Calculated properties

1. rhombohedral HfS₆Sn₂ [R3̄], free-standing 2D crystal, number of layers: 1: PBE+D3(BJ) average nearest-neighbor distance 2.574 Å, vertical height h between the lowest and highest atoms 2.954 Å, cell length a 6.335 Å
2. orthorhombic Ge₃Si₄ [Imm2], P_Si (site 6 of 8), site fraction 1/16: DFT (PBEsol) ΔE_sub 0.23 eV
3. WSeTe [P-6m2]: rev-vdW-DF2 cell length a 3.415 Å, c-axis lattice parameter 27.28 Å
4. orthorhombic ordered Sn₀.₅Ge₀.₅Se [Pmc2₁], neutral Geᵢ, 32-atom supercell, referenced to the pure elements: rev-vdW-DF2 formation energy 1.86 eV
5. monoclinic O₄WZn [C2/c], free-standing 2D crystal, number of layers: 1: r2SCAN+rVV10 electron affinity (EA) 3.93 eV
6. Se₃Y₂, neutral V_Y in a sheet, 35-atom host supercell, Y-rich regime: vdW-DF-C09 (remark: doubtful: it includes the strain energy of another functional's geometry) formation energy 7.90 eV
7. Sn3SSe5 [Cm], sheet, 2 layers: r2SCAN+D3(BJ) (remark: doubtful) electron affinity (EA) 5.20 eV
8. rhombohedral CrHfN₄Zr₂ [R3m], Co_Cr, site fraction 1/4: DFT (PBE) (remark: doubtful) density of electronic states g(E) within roughly 0.4 eV on either side of the Fermi level 0.270 states/eV per atom, spin polarization near E_F -11.75 %, total spin magnetic moment of the cell 4.772 μB, maximum local spin moment 2.255 μB
9. Ti3Cu2Al2 [I4mm]: DFT (PBEsol) density of electronic states g(E) within roughly 0.4 eV on either side of the Fermi level 0.691 states/eV per atom
10. Na2Mg2SbAs [Pmma], (110) surface, 6.7 Å film: DFT (PBEsol) average nearest-neighbor distance 2.776 Å, film thickness measured between the outermost atomic centers 5.412 Å, shortest nearest-neighbor distance 2.528 Å
11. S₂Zr, free-standing 2D crystal: DFT (PBEsol) electron affinity (EA) 5.34 eV
12. triclinic H₇Na₅O₁₈Se₄ [P1̄]: DFT-LDA computed largest energy gap near the Fermi level 3.414 eV, computed occupied-unoccupied gap 3.414 eV
13. monoclinic NbPdS₆Ta [Cm]: r2SCAN+D3(BJ) ΔH_f -1.04 eV atom⁻¹
14. rhombohedral GaGe₂Te₂Tl [R3m], free-standing 2D crystal, number of layers: 1: DFT-LDA (remark: doubtful) WF 5.03 eV
15. orthorhombic Bi₄O₄SeTe [Cmmm]: MACE-MPA-0 (machine-learned potential) bulk modulus B 86 GPa
16. triclinic Al₂B₂P₃Sb [P1]: DFT (PBEsol) cell length a 3.418 Å, b-axis lattice constant 6.370 Å, c-axis lattice parameter 6.574 Å, density ρ 3.554 g/cm³, average nearest-neighbor distance 2.110 Å, mean P NN distance 1.993 Å
17. monoclinic In₂O₃ [C2/m], (100) face, 12.9 Å slab: PBE0+D3(BJ) IP 7.87 eV; vs lab value: In2O3 (Ia-3): ionisation energy = 8.15 eV
18. monoclinic AlIn₂P₃ [Cc], (010) face, 7.0 Å slab: DFT-LDA E_surf 0.76 J m-2
19. Ti2CO2 [I-4m2], (100) surface, 4.9 Å film: MACE-MPA-0 (machine-learned potential) E_surf 1.27 J m-2
20. monoclinic CNY [C2/m], (010) face, 5.6 Å slab: r2SCAN meta-GGA average nearest-neighbor distance 1.665 Å, film thickness measured between the outermost atomic centers 4.137 Å, shortest nearest-neighbor distance 1.253 Å
21. Pb2SeTe [P4/mmm]: vdW-DF2 (remark: doubtful: so small a gap may close between the k-points) computed band-gap energy 0.06 eV; vs lab value: PbSe0.5Te0.5 (alloy, Fm-3m): band gap = 0.3 eV (300 K, optical gap)
22. rhombohedral CNNaO [R3m]: HSE06@PBE computed min. direct gap 6.223 eV
23. BaHfLa₂O₆, thin (001)-oriented layer, approximately 9 Å thick, indexed in the ordered unit cell, with Sc on the outermost La sites: DFT (PBE) IP 5.82 eV
24. CaZrS3 [Pnma]: DFT (PBEsol) cell volume per atom 20.9 Å3/atom
25. fcc Zr, (001) face, 6.7 Å slab: r2SCAN meta-GGA WF 3.79 eV; vs lab value: Zr (phase not stated): work function = 4.12 eV (Richardson plot, bulk metal, thermionic emission)
26. CuPt-ordered Ga₀.₅Al₀.₅As, (112̄0) face, 8.0 Å slab: HSE06@PBE computed band-gap energy 1.67 eV
27. tetragonal CuNi₂ [I4/mmm], (100) face, 4.9 Å slab: DFT (PBE) WF 4.02 eV
28. Ga5PAs4 [Cm], neutral P-on-Ga antisite (site 5 of 5), 30-atom cell, from the pure elements: SevenNet-l3i5 (machine-learned potential) formation energy 1.68 eV
29. tetragonal Na₂NbO₆Ta [P4/m]: DFT (PBE) cell volume per atom 12.2 Å3/atom
30. hexagonal C₂NbW [P6̄m2]: r2SCAN meta-GGA cell length a 3.116 Å, c-axis lattice parameter 10.47 Å
31. rock-salt BiLu, (001) face, 15.5 Å slab: revPBE WF 3.66 eV
32. trigonal HfN₃Ti₂ [P3̄m1], Se_N (next to 3 Hf and 3 Ti), 16.7% Se-doped: DFT (PBE) density of electronic states g(E) within roughly 0.4 eV on either side of the Fermi level 0.431 states/eV per atom